First-principles data

monoclinic BiMnO3 in C2/c
functional: PET-OMat, harmonic, on a structure that the potential relaxed and DFT didn't
remark: without LO-TO splitting
highest-frequency Γ mode without LO–TO splitting: 551 cm⁻¹
observed: highest zone-centre phonon = 637.4 cm⁻¹ (300 K, Raman scattering)

B1 LiH
functional: vdW-DF-cx
remark: without LO-TO splitting
highest-frequency Γ mode without LO–TO splitting: 599 cm⁻¹
observed: highest zone-centre phonon = 592 cm⁻¹ (zone-centre TO phonon)